DFT results

Compound; Space group; Case; Theory; Remark; Result; measured
RbLuF4; R-3m; -; DFT (r2SCAN); -; cell volume per atom 16.4 A^3/atom; -
Ca1 Cl5 Rb1 Sr1; Ima2; -; DFT (r2SCAN); -; high-frequency dielectric constant ε_∞ (r2SCAN) 2.82; -
K1 Mn3 O6; Cm; -; DFT (r2SCAN); -; computed band-gap energy 0.84 eV; -
O4 Tl3 V1; I-42m; -; DFT (r2SCAN); -; cell volume per atom 19.5 A^3/atom; -
NiVOF5; P1; -; r2SCAN+U+rVV10; -; D_calc 4.00 g/cm³; -
CrCl2; Cc; -; DFT (r2SCAN); -; E_f -1.38 eV per atom; CrCl2 (Pnnm): formation enthalpy -395 kJ/mol (298 K)
NaGdS2; R-3m; -; DFT (r2SCAN); -; "shear modulus μ 32 GPa; E 78 GPa"; -
I4 Mg1 V1; R-3m; -; r2SCAN+rVV10; -; computed smallest direct gap 2.14 eV; -
As2Te3; R3c; -; rev-vdW-DF2; -; cell volume per atom 32.9 A^3/atom; As2Te3 (C2/m): volume 28.25 Å³/atom (diffraction)
F4 Mn1; I-42m; element: Li; r2SCAN+U; -; "mean potential for lithium intercalation 5.77 V; theoretical specific capacity for lithium insertion 100 mAh/g"; -
KAgH2; I-42d; -; hybrid DFT (HSE06); -; cell volume per atom 16.4 A^3/atom; -
SrLaNI2; Ima2; -; hybrid DFT (HSE06); -; computed smallest direct gap 3.05 eV; -
KNbF5; C2/c; -; DFT (r2SCAN); the magnetic order is undecided; "maximum local moment m_max 0.47 μ_B; magnetization 0.09 T; magnetic energy difference ΔE = E_other − E_FM (lowest-energy other order) 0.0 meV per magnetic atom"; -
Cl6 Sn1 Tl2; Fm-3m; -; DFT-PBE; -; magnetic moment per atom 0.00 μB/atom; -
Li4 O3 Pd1; Pmmm; -; a learned potential, on a structure that the potential relaxed and DFT didn't; -; "equilibrium volume V_0 from ML force field relaxation only (no DFT relaxation) 9.20 A^3/atom; MLIP formation energy (MLIP-relaxed structure, no DFT relaxation) -1.694 eV per atom; MLIP energy above competing phases (MLIP-relaxed structure, no DFT relaxation) 67 meV/atom"; -
Ag3PS4; Pmn21; -; r2SCAN+rVV10; -; B_0 55 GPa; -